[CHGNet 0.3.0+D3(BJ) (machine-learned potential)] MgBe₂SeS₂ (space group Cc, monoclinic): average volume per atom = 17.1 A^3/atom
[GGA-PBEsol] MgGa₂Ge₂ (space group I4/mmm, tetragonal): D(E) averaged from about 0.2 eV below to about 0.2 eV above EF = 0.351 states/eV per atom, elastic stiffness c11 = 68.00 GPa, elastic stiffness c12 = 71.80 GPa, elastic stiffness c13 = 39.51 GPa, elastic stiffness c33 = 108.1 GPa, elastic stiffness c44 = 5.49 GPa
[LAK] cubic perovskite BaMoO3 (space group Pm-3m): D(E) averaged from about 0.2 eV below to about 0.2 eV above EF = 0.420 states/eV per atom
[r2SCAN meta-GGA] BaSrCuO₂Se (space group I4/mmm, tetragonal), +0.5% biaxial strain in the (001) plane: a = 5.643 angstrom, c-axis length = 14.44 angstrom, mass density = 5.769 g/cm³, mean distance to the closest neighbouring atom = 2.439 angstrom, minimum first-shell coordination distance d_min of Ba = 2.715 angstrom, maximum first-shell bond length around barium = 2.715 angstrom
[HSE06+D3(BJ)] MgBi2Te4 (space group R-3m): ΔEf = -0.47 eV/atom
[r2SCANh] Sn₃Be₃Se₄Te₂ (space group P3m1, trigonal): calculated electronic band gap = 0.46 eV
[vdW-DF3-opt1] GeAs2S2Te2 (space group R3m) (remark: without LO-TO splitting): highest phonon wavenumber at q = 0 (without LO–TO splitting) = 264 cm⁻¹
[HSE06 hybrid DFT] BeHgGeS₄ (space group I4̄, tetragonal), on the lattice of BeHgGeSe4: mean distance to the closest neighbouring atom = 2.261 angstrom, average distance from the S site to its 3 nearest neighbors = 2.367 angstrom
[GGA-PBEsol] SnSi₂Ge₃ (space group Cm, monoclinic) (remark: without LO-TO splitting): highest phonon wavenumber at q = 0 (without LO–TO splitting) = 456 cm⁻¹
[PET-OMat-S+D3(BJ) (machine-learned potential)] chalcopyrite GaP₀.₅As₀.₅ (space group I4̄2d, tetragonal): average volume per atom = 21.5 A^3/atom
[GGA-PBEsol] Mo₂Si (space group P4/nmm, tetragonal): average volume per atom = 14.7 A^3/atom
[GGA-PBEsol] SnZn4Te5 (space group P3m1): average volume per atom = 30.5 A^3/atom
[HSE06 hybrid DFT] HfRu₂P₂ (space group I4/mmm, tetragonal): D(E) averaged from about 0.2 eV below to about 0.2 eV above EF = 0.261 states/eV per atom, VRH shear modulus G = 114.0 GPa, VRH-averaged elastic modulus E = 296.1 GPa, elastic stiffness c11 = 410.3 GPa, elastic stiffness c12 = 148.1 GPa, elastic stiffness c13 = 163.5 GPa
[HSE06 hybrid DFT] CuNbO₃ (space group C2/m, monoclinic), +2% biaxial strain in the (001) plane: calculated minimum direct energy gap = 2.334 eV, E_strained − E_unstrained = 4.175 meV per atom, mean in-plane stress σ∥ (positive = tensile) = 2.354 GPa [lab value: unstrained CuNbO3 (C2/m): smallest direct gap 2.09 eV (powder, diffuse reflectance)]
[PBEsol+DMFT] Sc3CoAu2 (space group P4/mmm), on the lattice of Sc3CoPd2: largest long-lived d-shell local moment in the paramagnetic state = 0.290 μB, highest instantaneous on-site magnetic moment of the d electrons = 1.441 μB, mass enhancement m*/m = 1.157
[TPSS] Ga₃Al₂N₄As (space group R3m, rhombohedral) (remark: doubtful): D(E) averaged from about 0.2 eV below to about 0.2 eV above EF = 0.134 states/eV per atom
[AM05] CdB₂GeO₆ (space group R3̄, rhombohedral): calculated electronic band gap = 3.58 eV
[HSE06 hybrid DFT] SrAuZn₂Sn (space group I4mm, tetragonal): D(E) averaged from about 0.2 eV below to about 0.2 eV above EF = 0.284 states/eV per atom
[GGA-PBEsol] HgHfCl₆ (space group R3̄, rhombohedral), +3% uniaxial strain along [0001]: E_strained − E_unstrained = 2.414 meV per atom, uniaxial stress (+ tensile, − compressive) = 1.034 GPa
[HSE06 hybrid DFT] SrLaPd₆Au₄ (space group Immm, orthorhombic): average volume per atom = 19.7 A^3/atom
[HSE06 hybrid DFT] Cu₂In (space group Fd3̄m, cubic): ΔEf = -0.05 eV/atom [lab value: Cu2In (η, P63/mmc): formation enthalpy -24 kJ/mol]
[GW (G0W0@PBEsol)] ScCu₃Ga₂O₆ (space group P3̄m1, trigonal), on the lattice of ScCu3In2O6: calculated electronic band gap = 1.30 eV
[rMS-RPBEl] RbKHgTe (space group F4̄3m, cubic): ΔEf = -0.77 eV/atom
[GGA-PBEsol] Rb3SbF6 (space group R3): conduction-band effective mass = 1.97 m_0
[r2SCAN meta-GGA] In₆P₃AsSb₂ (space group P3m1, trigonal), -1.5% uniaxial strain along [1-100]: E_strained − E_unstrained = 1.307 meV per atom, uniaxial stress (+ tensile, − compressive) = -1.039 GPa
[SCAN+rVV10] Sc₄AsS₃ (space group I4/mmm, tetragonal): ΔEf = -2.03 eV/atom
[GGA-PBEsol] hexagonal C40 TiSi₂: D(E) averaged from about 0.2 eV below to about 0.2 eV above EF = 0.413 states/eV per atom
[optB88-vdW] L12 ZrPt₃: D(E) averaged from about 0.2 eV below to about 0.2 eV above EF = 0.194 states/eV per atom, average Fermi velocity = 3.467 10⁵ m/s
[HSE06 hybrid DFT] CdZrO₃ (space group Pnma, orthorhombic), on the lattice of CaZrO3: calculated electronic band gap = 3.98 eV
[r2SCANh] FrOsF₆ (space group R3̄m, rhombohedral), +1% biaxial strain in the (10-10) plane: total magnetic moment per atom = 0.38 μ_B/atom
[GGA-PBEsol] MoPt₅ (space group P6̄2m, hexagonal): ΔEf = -0.19 eV/atom
[PET-MAD-S 1.6 (machine-learned potential)] Sc₂InAl₂N₅ (space group R3̄m, rhombohedral): compression modulus = 221 GPa